Calculated properties

[r2SCAN meta-GGA] rock-salt caesium fluoride: volume = 27 Å³/atom [experimental value: volume = 27.11 Å³/atom (diffraction)]
[MACE-MPA-0 (machine-learned potential)] triclinic La5YSc2O12 (space group P1, #1): formation energy = -3.6 eV/atom
[rigid-ion Morse (force field)] cubic Zn6TiO8 (space group Fm-3m, #225): bulk modulus = 154 GPa
[PET-OMat-S (machine-learned potential)] rhombohedral SrCaBr2 (space group R-3m, #166): volume = 43 Å³/atom